Computed values

When trigonal V3Co2NiSi3 (P3m1) is calculated with LDA (remark: doubtful: it includes the strain energy of another functional's geometry), the ΔHf is -0.29 eV per atom.
We ran HSE06@PBE on monoclinic Zn2SiGeN4 (Pc) ((001) biaxial strain, ε = -1%) and found that its computed minimum direct band gap is 4.348 eV.
When Nb2VN3 (P-3m1) (at 3 GPa) is calculated with PET-MAD-S 1.6 (machine-learned potential), the mean atomic volume is 10.0 Å³ per atom.
When BiScO3 (P4mm) is calculated with rev-vdW-DF2, the mean atomic volume is 14.5 Å³ per atom. As measured, BiScO3 (C2) has a volume of 13.73 Å³/atom (diffraction).
We ran PBE on tetragonal SeO2 (P4_12_12) and found that its mean atomic volume is 16.2 Å³ per atom. When SeO2 (P42/mbc) is measured, the volume is 14.58 Å³/atom (139 K, diffraction).
When Mg3Zn2O5 (R-3m) (-4.5% biaxial strain in the (0001) plane, other dimensions held) is calculated with MACE-MPA-0+D3(BJ) (machine-learned potential), the strain energy is 54.33 meV per atom and the mean in-plane stress (negative in compression) is -22.29 GPa.
When WC-type MoN ((0001) biaxial strain, ε = -1.5%) is calculated with PBE, the mean atomic volume is 10.1 Å³ per atom. In the lab, unstrained MoN (P63mc) shows a volume of 10.01 Å³/atom (diffraction).
We ran PET-MAD-S 1.6 (machine-learned potential) on a sheet of WReS4 and found that its ΔHf is -0.66 eV per atom.